Computed values

GaY3N4 [P-43m, cubic] / DFT-PBEsol / volume per atom 16.1 Å³ per atom
Ge11Si [Cm, monoclinic] / DFT-PBEsol / formation enthalpy 0.01 eV atom⁻¹
LiNa2CuSe2 [P-6m2, hexagonal], +1% (0001) biaxial strain / DFT-PBEsol / lowest optical phonon frequency at Γ (imaginary shown as negative) 65.56 cm-1
RhSn [P63/mmc, hexagonal] / DFT-r2SCAN / DOS(E_F) 0.332 states/eV per atom / average electron speed at the Fermi level 8.596 10⁵ m/s
ordered Sn0.2Si0.8C [I-4m2, tetragonal], +1.5% (100) biaxial strain / GFN1-xTB (tight binding) / effective mass of electrons 0.45 m_0
MoSi4C5 [P3m1, trigonal] / PET-OMAD-S (machine-learned potential) / isotropic shear modulus μ (Hill approximation) 116.8 GPa / polycrystalline Young's modulus (Hill) 296.5 GPa / elastic modulus C11 399.1 GPa / elastic modulus C12 112.8 GPa / elastic modulus C13 106.9 GPa / elastic modulus C33 481.6 GPa
In2GeGa2Te5 [R3m, rhombohedral] / PET-OMat-S (machine-learned potential) (remark: without LO-TO splitting) / ω_max(Γ) 145 cm-1
TaSnPt2Te8 [P2/m], +0.75% biaxial strain in the (001) plane / r2SCAN+D3(BJ) / volume per atom 28.1 Å³ per atom
LaPd2As2 [I4/mmm, tetragonal], at the lattice parameters of SrPd2As2 / DFT-PBE / mean nearest-neighbour distance 2.731 angstrom / average nearest-neighbor distance at the 16-coordinate La site 3.401 angstrom
ordered Ta0.5Nb0.5N [Imm2, orthorhombic] / PET-MAD-S 1.6 (machine-learned potential) (remark: without LO-TO splitting) / ω_max(Γ) 624 cm-1
La2FeAlO6 [R-3, rhombohedral], -1.5% (0001) biaxial strain / DFT-PBE (remark: not the ground state) / volume per atom 11.6 Å³ per atom
Ta3NbC4 [Pmmm] / DFT-PBEsol / formation enthalpy -0.67 eV atom⁻¹
ZrTi5N6 [C2/m, monoclinic], -1% (001) biaxial strain / DFT-PBEsol / electronic density of states near the Fermi level (within about 0.4 eV) 0.415 states/eV per atom
RhAl (rhodium aluminide) [Pm-3m, cubic], at the lattice parameters of RhIn / DFT-PBEsol / electronic density of states near the Fermi level (within about 0.2 eV) 0.421 states/eV per atom / average electron speed at the Fermi level 3.819 10⁵ m/s / isotropic shear modulus μ (Hill approximation) 40.76 GPa / polycrystalline Young's modulus (Hill) 101.6 GPa / elastic modulus C11 110.6 GPa / elastic modulus C12 44.61 GPa
Sr2HfSnO6 [P4/mmm, tetragonal], pressure: 10 GPa / DFT-PBEsol (remark: doubtful) / harmonic average of the effective mass of holes over crystal directions 1.202 m_0
Mn2Pt2GaBi [R3m], spins ferromagnetic / DFT-PBE / volume per atom 19.9 Å³ per atom
hcp copper / GFN1-xTB (tight binding) / elastic modulus C44 16.24 GPa / Poisson's ratio (Hill) 0.380 / aggregate compressional wave velocity V_P 3.621 km/s / polycrystalline transverse sound velocity 1.592 km/s / θ_D^el 222.0 K; vs experiment: Cu (Fm-3m): Poisson's ratio = 0.35 (298 K), longitudinal speed of sound = 5.01 km/s (298 K), transverse speed of sound = 2.25 km/s (torsion wave in bar); Cu (fcc, Fm-3m): Debye temperature = 344 K
RhGe (rhodium germanide) [Pm-3m, cubic] / DFT-r2SCAN / volume per atom 14.3 Å³ per atom; vs experiment: RhGe (Pnma): volume = 15.01 Å³/atom (diffraction)
ordered Zr0.5Ti0.5Si2 [F222, orthorhombic], +0.8% (001) biaxial strain / DFT-PBEsol / electronic density of states near the Fermi level (within about 0.2 eV) 0.368 states/eV per atom
Mg3Al2O6 [R3m, rhombohedral] / rigid-ion Morse (force field) / lowest optical phonon frequency at Γ (imaginary shown as negative) 65.68 cm-1
ScInO3 [R-3, rhombohedral] / DFT (LDA) (remark: doubtful: it includes the strain energy of another functional's geometry) / formation enthalpy -2.81 eV atom⁻¹
ordered Ga0.25Al0.75N [P3m1, trigonal], -0.5% (0001) biaxial strain / DFT-PBEsol / static dielectric constant 8.9
ZrTiS2Se2, sheet, +1% uniaxial strain along a shortest lattice vector / DFT-PBEsol (remark: doubtful) / electronic density of states near the Fermi level (within about 0.2 eV) 0.117 states/eV per atom
ordered In0.5Ga0.5N [Cm, monoclinic], under uniaxial strain of -1.5% in the [001] direction / HSE06@PBE / calculated lowest direct bandgap 1.536 eV; vs experiment: In0.5Ga0.5N (alloy, wurtzite, P63mc): band gap = 1.75 eV (film, 295 K, optical absorption)